Task: estimate the PBE+D3(BJ) result for HfCl3 in P-31m.
Answer: average volume per atom 23.5 Å³ per atom

Task: estimate the revTPSS result for Cs2TaNbO6 in Fm-3m.
Answer: average volume per atom 14.0 Å³ per atom

Task: estimate the LDA result for NiFe in P4mm.
Answer: average volume per atom 10.3 Å³ per atom
In the lab, NiFe (P4/mmm) shows a volume of 11.49 Å³/atom (diffraction).

Q: What does PET-OMat-S (machine-learned potential) give for PtPd2NiGe4 in Pm (-1.5% strain applied along the [100] axis)?
A: The average volume per atom is 16.0 Å³ per atom.